HSE06 hybrid DFT run on CaHfO3 (space group Pnma) finished: calculated minimum direct band gap = 5.49 eV
HSE06 hybrid DFT run on Y3Mg2N4Cl (space group R-3m, rhombohedral) finished: calculated minimum direct band gap = 2.31 eV
r2SCAN+rVV10 run on Cs2Mn4SnSb2 (space group I4/mmm, tetragonal) finished: calculated minimum direct band gap = 0.54 eV
HSE06 hybrid DFT run on BeAl2SiN4 (space group Pc, monoclinic) finished: calculated minimum direct band gap = 6.51 eV
HSE06 hybrid DFT run on Li7VN4 (space group P-43m) finished: calculated minimum direct band gap = 3.80 eV
HSE06 hybrid DFT run on Cs2NaGaH6 (space group Fm-3m, cubic) finished: calculated minimum direct band gap = 2.55 eV
HSE06 hybrid DFT run on CuAlCl4 (space group P-42c) finished: calculated minimum direct band gap = 4.63 eV [expt.: optical gap 4.39 eV (powder, diffuse reflectance)]
HSE06 hybrid DFT run on CsLaO2 (space group P63/mmc, hexagonal) finished: calculated minimum direct band gap = 4.33 eV